First-principles data

Crystal & Space group & System & Theory & Remark & Result & lab value \\
\hline
marcasite-type CuSe$_2$ & - & (010) facet, 12.5 Å thick & PBE+D3(BJ) & - & computed bandgap 0.00 eV & bulk CuSe2 (Pa-3): band gap 0 eV (a metal, no gap) \\
Na3As-type Na$_3$Sb & - & (0001) facet, 9.5 Å thick & LDA & doubtful: it includes the strain energy of another functional's geometry & surface energy σ 0.32 J/m^2 & - \\
Zr2GeSiO8 & I-4 & Hf substituting for Zr (site 1 of 2), 1 in 4 & PBE & - & unit-cell edge length a 4.838 Å; lattice parameter c 10.64 Å; average distance from the impurity site to the 8 nearest atoms 2.214 Å; volumetric strain based on volume per atom -0.488 % & - \\
GaInSe$_2$ & R3m, rhombohedral & 2D form, 1 monolayer & PBE+D3(BJ) & - & cleavage energy 0.32 J/m^2 & - \\
Si$_5$C$_4$Sn & P1, triclinic & - & RPBE & - & DOS within ~0.4 eV of E$_F$ 0.089 states/eV per atom & - \\
PdSeS & Pca2$_1$, orthorhombic & neutral Pd vacancy (VPd), calculated in a cell of 24 atoms & PBE & - & DOS within ~0.4 eV of E$_F$ 0.284 states/eV per atom & - \\
SnTiCa$_2$O$_6$ & R3, rhombohedral & - & PBEsol & - & average high-frequency dielectric constant 4.416; n$_∞$ (orientational average) 2.102; Δn (n$_e$ − n$_o$) -0.188 & - \\
zinc blende SiGe & F$\bar{4}$3m, cubic & - & r2SCAN & - & max. Γ phonon freq. (computed cell) 417.7 cm⁻¹; mixing energy relative to Ge and Si in the Fd$\bar{3}$m structure 22.36 meV per atom & - \\
AlGa$_2$As$_2$Sb & Pmn2$_1$, orthorhombic & (100) facet, 6.2 Å thick & vdW-DF-C09 & - & electron affinity (EA) 4.80 eV & - \\
Co$_7$Hf$_4$Ge$_6$ & Im$\bar{3}$m, cubic & Ti dopant on a Hf site (TiHf), dopant: Ti, 25% & PBEsol & - & DOS within ~0.4 eV of E$_F$ 0.501 states/eV per atom & - \\
Ca$_7$Sr & P$\bar{6}$m2, hexagonal & - & PET-OMAD-S (machine-learned potential) & - & v$_t$ (polycrystal) 2.065 km/s; θ$_D$ from the mean sound velocity 197.8 K & - \\
ZnCdCl$_4$ & C2/m, monoclinic & - & PBEsol & doubtful & directionally averaged hole effective mass (harmonic mean) 1.349 m0 & - \\
Ru2Cl3Br3 & Amm2 & Pb substituting for Ru, 1 in 8 & rVV10 & doubtful & DOS within ~0.4 eV of E$_F$ 0.708 states/eV per atom & - \\
GeSb$_2$Se$_2$Te$_2$ & R3m, rhombohedral & - & rev-vdW-DF2 & - & V/N 28.5 A^3/atom & - \\
Sc$_2$YLaO$_6$ & I$\bar{4}$2m, tetragonal & - & PBEsol & - & V/N 12.6 A^3/atom & - \\
AgCo & P$\bar{6}$m2, hexagonal & (11$\bar{2}$0) facet, 4.0 Å thick & PBEsol & - & E$_{vac}$ − E$_F$ 4.51 eV & - \\
C & Fd-3m & (111) surface, 12.3 Å film, hydrogen-capped & PBEsol & - & electron affinity (EA) 0.80 eV & - \\
ReW$_2$NbS$_8$ & Pmm2, orthorhombic & Ta dopant on a W site (TaW) (site 2 of 2), on 1 of 4 sublattice sites & vdW-DF-C09 & doubtful: it includes the strain energy of another functional's geometry & ΔE$_{sub}$ -0.64 eV & - \\
TiWGa6 & C2/m & - & PET-MAD-S 1.6 (machine-learned potential) & - & heat of formation -0.17 eV per atom & - \\
SnCu$_3$ & P6$_3$/mmc, hexagonal & Cd dopant on a Sn site (CdSn), on 1 of 6 sublattice sites & LDA & doubtful: it includes the strain energy of another functional's geometry & ΔE$_{sub}$ 0.06 eV & - \\
Al5P3As2 & R3m & Sn substituting for As (site 1 of 2), 1 in 6 & PBEsol & doubtful: it relaxed to a cell whose proportions differ from the given one's by over 8% & net magnetic moment of the simulation cell (spin only) 0.556 Bohr magnetons; maximum atom-resolved spin moment 0.117 Bohr magnetons & - \\
B33 NiZr & Cmcm, orthorhombic & (001) facet, 10.2 Å thick & SCAN & - & E$_{vac}$ − E$_F$ 3.98 eV & - \\
Pt$_2$STe & R3m, rhombohedral & 2D form, number of layers: 3 & PBE+D3(BJ) & doubtful & E$_{vac}$ − E$_F$ 4.53 eV & - \\
Cu3Al & P21/m & (010) surface, 8.1 Å film & PET-OMAD-S (machine-learned potential) & - & surface energy σ 1.74 J/m^2 & - \\